We ran PET-OMat-S (machine-learned potential) on Ga2ZnSe4 (P-42m) and found that its volume is 24.9 A^3/atom.
We ran r²SCAN+D4 on CaO2 (C2/c) (+3% uniaxial strain along [010]) and found that its elastic strain energy is 4.513 meV per atom and its uniaxial stress (+ tensile, − compressive) is 3.937 GPa.
We ran PET-OMAD-S (machine-learned potential) on InAlGaAs2P (Cm) and found that its volume is 23.7 A^3/atom.
Measurements on CrBiO3 (monoclinic distorted perovskite, C2/c) find a band gap of 1.4 eV (powder, soft X-ray emission and absorption). We ran PBE0 on CrBiO3 (R-3c) (remark: not the ground state) and found that its calculated E_g is 3.33 eV.
We ran HISS on ZnCaSe2 (R-3m) (remark: without LO-TO splitting) and found that its highest-frequency Γ mode without LO–TO splitting is 231 cm^-1.
When Sc2InAlN4 (C2/m) (-1.6% uniaxial strain along [100]) is calculated with B1WC, the calculated E_g is 2.70 eV.
When Zn3CdO4 (P-4m2) is calculated with BLYP, the reciprocal of the direction-averaged inverse hole effective mass is 0.276 mₑ, the G_Hill is 29.55 GPa, the aggregate Young's modulus Y (VRH) is 81.73 GPa, the elastic constant C11 is 186.9 GPa and the elastic constant C12 is 64.36 GPa.
In the lab, Cu4BaAs2 (R-3m) at ambient pressure shows a volume of 18.09 Å³/atom (diffraction). We ran hybrid DFT (HSE06) on Cu4BaAs2 (Cmmm) (at 10 gigapascals) and found that its volume is 16.6 A^3/atom.
We ran DFT (PBEsol) on AlZn2Ag4 (I4/mmm) and found that its calculated E_g is 0.00 eV.
When TaO (R-3m) is calculated with WC, the DOS within ~0.2 eV of E_F is 0.432 states/eV per atom and the Fermi-surface average of v_F is 7.684 10⁵ m/s.
We ran DFT (r2SCAN) on Ga3InSc2N6 (P-3m1) (constrained to the Sc2InAl3N6 lattice) and found that its average nearest-neighbor distance is 2.135 Å and its average Ga-site bond length (6 nearest neighbors) is 2.112 Å.
When Cu4NiPd (P4/mmm) is calculated with SevenNet-l3i5 (machine-learned potential), the elastic constant C44 is 90.87 GPa, the Voigt-Reuss-Hill Poisson ratio ν_VRH is 0.383, the longitudinal acoustic velocity (polycrystalline average) is 4.739 km/s, the speed of sound (shear waves, polycrystal) is 2.062 km/s and the elastic-constant Debye temperature T_D is 300.6 K.
We ran hybrid DFT (HSE06) on AuNb2C (R-3m) ((10-10) in-plane biaxial strain of +1.5%) and found that its volume is 15.2 A^3/atom.
When CaOs2Al3 (P4/mmm) is calculated with HISS, the calculated E_g is 0.00 eV.
When ScSeCl (F-43m) is calculated with vdW-DF-C09 (remark: without LO-TO splitting), the highest-frequency Γ mode without LO–TO splitting is 196 cm^-1.
When Ti3Se (R-3c) is calculated with DFT (r2SCAN), the heat of formation is -0.28 eV per atom.
We ran hybrid DFT (HSE06) on Fr2Rb2Ag4Te3Se (Cm) and found that its calculated E_g is 0.99 eV.
We ran r²SCAN+D3(BJ) on Ga6N5As (P31m) and found that its electron effective mass m* is 0.15 mₑ.
When ZnCuLaMg (F-43m) is calculated with DFT (PBEsol), the elastic constant C44 is 25.60 GPa, the polarization-averaged intraband plasma energy is 3.337 eV, the ⟨ρλ⟩ (orientational average) is 21.11 10⁻¹⁶ Ω m², the Voigt-Reuss-Hill Poisson ratio ν_VRH is 0.320, the longitudinal acoustic velocity (polycrystalline average) is 4.056 km/s and the speed of sound (shear waves, polycrystal) is 2.087 km/s.
When K4SiCN4 (C2/m) is calculated with DFT (r2SCAN), the electron effective mass m* is 0.67 mₑ.
When Ga2ZnSeSTe2 (P1) is calculated with PET-MAD-S 1.6+D3(BJ) (machine-learned potential), the heat of formation is -0.65 eV per atom.
We ran DFT (PBEsol) on GaZnAu2In (P3m1) (remark: without LO-TO splitting) and found that its highest-frequency Γ mode without LO–TO splitting is 159 cm^-1.
When Al3CoIr2Ti3 (P-62m) is calculated with r²SCAN+rVV10, the DOS within ~0.2 eV of E_F is 0.425 states/eV per atom, the spin polarisation near the Fermi level is 13.28 % and the maximum site-projected spin moment is 0.704 μB.
When ZrAs2O6F2 (P-3m1) (constrained to the ZrP2O6F2 lattice) is calculated with HSE06+D3 (remark: without LO-TO splitting), the highest-frequency Γ mode without LO–TO splitting is 1114 cm^-1.
We ran hybrid DFT (HSE06) on CuSr (R-3m) (uniaxial [0001] strain of -1%) and found that its lowest optical-branch frequency at the BZ center (negative for an imaginary mode) is 69.31 cm^-1.
When BiScBa2O6 (R-3) ((0001) in-plane biaxial strain of -1%) is calculated with DFT (PBEsol) (remark: without LO-TO splitting), the highest-frequency Γ mode without LO–TO splitting is 716 cm^-1.
When VP4 (C2/c) ((100) in-plane biaxial strain of -2.4%) is calculated with HISS, the volume is 14.7 A^3/atom.
When MoTi2B2 (P4/mbm) is calculated with DFT (r2SCAN), the bulk resistivity at room temperature is 13.3 micro-ohm cm.
We ran r²SCAN+rVV10+SOC on Si4CGe3 (P-4m2) and found that its calculated E_g is 0.00 eV.
We ran hybrid DFT (HSE06) on GaCsSe2 (C2/c) and found that its calculated minimum vertical band gap is 3.560 eV.
We ran DFT (r2SCAN) on AlYO2S (P4mm) and found that its calculated minimum vertical band gap is 4.049 eV.
When In2Al2As3P (Amm2) is calculated with r²SCAN+D3(BJ), the calculated minimum vertical band gap is 1.454 eV.